Benchmark for rock-salt NdSb

Formation energy
- measured: -58.8 kcal/mol, or -1.27 eV/atom (formation enthalpy, NaCl type)
- calculated, DFT-r2SCAN: -1.449 eV/atom
- calculated, r²SCAN+rVV10: -1.447 eV/atom
- calculated, the RPA on formation and cohesion (on r²SCAN's orbitals): -1.19 eV/atom

Volume
- measured: 31.82 Å³/atom (diffraction)
- calculated, r²SCAN+rVV10: 32.3 Å³/atom
- calculated, DFT-r2SCAN: 32.78 Å³/atom